## Ba1 Cd2 P2 (No. 164), (11-20) in-plane biaxial strain of +3%, no out-of-plane cell relaxation
WC results
computed smallest valence-to-conduction band gap at the same k-point: 0.340 eV
experimental value: unstrained Ba1 Cd2 P2 (P-3m1): band gap = 1.46 eV (powder, photoluminescence)

## Cr3 Ge1 (No. 225)
DFT (r2SCAN) results
total magnetic moment per atom: 0.5 μB per atom

## ordered Hf0.5Zr0.5SeTe (No. 164)
r2SCAN+D3(BJ) results
volume per atom: 28 Å³/atom

## TiRhCoGe (R3m), +1.6% biaxial strain in the (0001) plane, other dimensions held
PBEsol+DMFT results
maximum long-time d-shell magnetic moment in the paramagnetic phase: 1.083 μB
maximum instantaneous local moment of a d shell: 1.601 μB

## Si (P43212)
Tersoff (force field) results
volume per atom: 19 Å³/atom
experimental value: Si (Fd-3m): volume = 20.02 Å³/atom (300 K, diffraction)

## As2 B2 In1 N1 (No. 156)
DFT (LDA) results
computed bandgap: 0.0 eV

## Ba2 O6 Pr1 Ru1 (No. 123), [100] axis strained uniaxially by +4.5%
DFT (PBEsol) results
remark: doubtful: the run may have ended in a false, metastable or unconverged electronic or spin state
density of states within about 0.2 eV of the Fermi energy: 0.932 states/eV per atom
spin polarisation of the electronic states near the Fermi level: -14.19 %
maximum spin magnetic moment on a single atom: 0.995 μB
strain-induced change in total energy: 27.81 meV per atom
σ (uniaxial, tension positive): 8.114 GPa
experimental value: unstrained Ba2 O6 Pr1 Ru1 (P21/c): ordered moment = 2.2 μB (powder, for Pr, 7 K, neutron diffraction)

## ordered In0.6Al0.4P (No. 160), (11-20) in-plane biaxial strain of -3%
GW (G₀W₀@PBEsol) results
computed smallest valence-to-conduction band gap at the same k-point: 1.864 eV
experimental value: In0.6Al0.4P (alloy, P63mc): band gap = 2.23 eV (nanostructure, 300 K, photoluminescence)